Computed values

| Crystal | Space group | System | Method | Remark | Formation enthalpy [eV per atom] | lab value |
|---|---|---|---|---|---|---|
| YTaN2O | Pmc21 | - | SevenNet-l3i5 (machine-learned potential) | - | -1.96 | - |
| Cs4BeAsP | R3m | - | MS2 | - | -0.44 | - |
| TaAlN2 | P3m1 | - | PET-OMat-S (machine-learned potential) | - | -0.98 | - |
| SrCaCo4Ga2B2 | C2 | - | DFT (PBEsol) | - | -0.17 | - |
| BaMgAg2V2O8 | P-3 | - | HSE06 hybrid DFT | - | -2.22 | - |
| FrPbSb | C2/m | - | r2SCAN+SOC | doubtful: it includes the strain energy of another functional's geometry | -0.43 | - |
| Mo4S5Se2Te | Pm | 2D form, 1 layer | PET-MAD-S 1.6+D3(BJ) (machine-learned potential) | - | -0.80 | - |
| Sc4RhCu2Ga | R-3m | - | r2SCAN meta-GGA | - | -0.61 | - |
| Ga6N2P3As | Cm | - | DFT (PBEsol) | - | -0.29 | - |
| Cs2Br2Cl3F | P3m1 | - | HSE06 hybrid DFT | - | -1.30 | - |
| Cu2SnS3 | Cmc21 | - | MS1 | doubtful: it includes the strain energy of another functional's geometry | -0.27 | Cu2SnS3 (Cc): formation enthalpy = -263.8 kJ/mol (powder, measured enthalpy of 2CuS + SnS reaction) |
| PtF3 | P321 | - | DFT (PBEsol) | - | -1.05 | - |
| ZrVSe4 | P2/m | 2D form, 1 layer | rVV10 | - | -0.82 | - |
| Hf6CrSn2 | P-62m | - | rSCAN | doubtful: it includes the strain energy of another functional's geometry | -0.22 | - |
| ScZr8 | P6/mmm | - | PET-MAD-S 1.6 (machine-learned potential) | - | -0.01 | - |
| CaRu2S4O2 | C2 | - | r2SCAN meta-GGA | doubtful: it includes the strain energy of another functional's geometry | -0.88 | - |